Q: What does HSEsol give for argyrodite-type Ag8SiS6 [Pna21]?
A: The formation enthalpy is -0.30 eV atom⁻¹.

Q: What does vdW-DF2 give for rutile TiO2?
A: The calculated band gap is 1.73 eV.
Experimentally, it has a band gap of 3.1 eV (rutile, nominal reported gap).

Task: estimate the HSEsol result for Ca3ZrSi2O9 [P21/c].
Answer: cell volume per atom 12.8 Å³/atom
In experiments on it, the volume is 13.05 Å³/atom (diffraction).

Task: estimate the DFT (PBE) result for tetragonal KCuF3 [I4/mcm].
Answer: lattice parameter a 5.993 angstrom and length of lattice vector c 7.918 angstrom
In the lab, KCuF3 (I4/mcm) shows a = 5.855, c = 7.846 Å (tetragonal perovskite, 295 K).

Task: estimate the HSE06+D3 result for zircon-type YAsO4.
Answer: formation enthalpy -2.57 eV atom⁻¹

Q: What does PBE0 give for rock-salt LiBr [Fm-3m]?
A: The electronic contribution to the dielectric constant is 3.23.
When it is measured, the electronic permittivity is 3.2 (table mostly at 300 K).

Task: estimate the optB88-vdW result for CaMg2 [P63/mmc].
Answer: cell volume per atom 27.7 Å³/atom
Experiment gives it a volume of 28.62 Å³/atom (diffraction).

Q: What does HSE06+D3 give for ZrSiS [P4/nmm] (remark: without LO-TO splitting)?
A: The highest phonon wavenumber at q = 0 (without LO–TO splitting) is 372 cm-1.
When it is measured, the highest zone-centre phonon is 347 cm⁻¹ (tetragonal PbFCl-type, single crystal, 300 K, Raman spectroscopy).

Q: What does HSE06+D3 give for LaSbS2Br2 [P21/c]?
A: The cell volume per atom is 26.7 Å³/atom.
Measurements on it find a volume of 28.48 Å³/atom (diffraction).

Q: What does rev-vdW-DF2 give for galena (PbS)?
A: The calculated band gap is 0.40 eV.
When it is measured, the band gap is 0.41 eV (bulk).

Q: What does QSGW give for Cs2Hg3I8 [Cm] (at the r2SCAN+rVV10 geometry)?
A: The calculated band gap is 3.90 eV.

Q: What does HSEsol give for tetragonal Heusler Rh2FeSn?
A: The formation enthalpy is -0.64 eV atom⁻¹.

Task: estimate the AM05 result for GaNb4S8 [F-43m].
Answer: magnetization M 0.00 Bohr magnetons per atom

Q: What does DFT (PBE) give for Co2TiGa [Fm-3m]?
A: The cell volume per atom is 12.4 Å³/atom.
Measurements on it find a volume of 12.47 Å³/atom (diffraction).

Task: estimate the r²SCAN+D4 result for Li2Mo2O5(SeO3)2 [Pmn21].
Answer: lattice parameter a 8.252 angstrom, cell length b 16.581 angstrom and length of lattice vector c 19.136 angstrom

Q: What does r²SCAN+rVV10 give for SnP2S6 [R3]?
A: The cell volume per atom is 22.6 Å³/atom.

Q: What does rev-vdW-DF2 give for AuCl3 [P21/c]?
A: The lattice parameter a is 6.454 angstrom, the cell length b is 11.031 angstrom, the length of lattice vector c is 6.485 angstrom and the β is 114.14 °.
When it is measured, a = 6.57, b = 11.04, c = 6.44 Å (X-ray cell quoted from Acta Cryst. 11, on the paper's own axes).

Task: estimate the r2SCAN meta-GGA result for zincblende CdTe [F-43m].
Answer: bulk modulus B0 40 GPa
As measured, it has a bulk modulus of 42.5 GPa (zincblende, ultrasonic).

Task: estimate the r²SCAN+D4 result for YTe3 [Cmcm].
Answer: lattice parameter a 4.276 angstrom, cell length b 25.888 angstrom and length of lattice vector c 4.364 angstrom

Task: estimate the SCAN result for Heusler Rh2MnGe [Fm-3m].
Answer: formation enthalpy -0.62 eV atom⁻¹

Q: What does vdW-DF-cx give for Li2Pt3B [P4332]?
A: The formation enthalpy is -0.52 eV atom⁻¹.

Q: What does r2SCAN meta-GGA give for hexagonal CuSe?
A: The cohesive energy is 3.40 eV atom⁻¹.
As measured, it has a cohesive energy of 603 kJ/mol (heats of formation).

Task: estimate the HSE06+D3 result for WCl4 [C2/m].
Answer: lattice parameter a 11.686 angstrom, cell length b 6.390 angstrom, length of lattice vector c 8.050 angstrom and β 131.21 °
In the lab, WCl4 (C2/m) shows a = 11.782, b = 6.475, c = 8.062 Å (single crystal, single-crystal X-ray diffraction, on the paper's own axes).

Q: What does r²SCAN-L give for delta-NaAsSe2?
A: The calculated direct gap Eg^dir is 1.21 eV.
Measurements on NaAsSe2 (Pc) find a band gap of 1.75 eV (powder, optical absorption edge).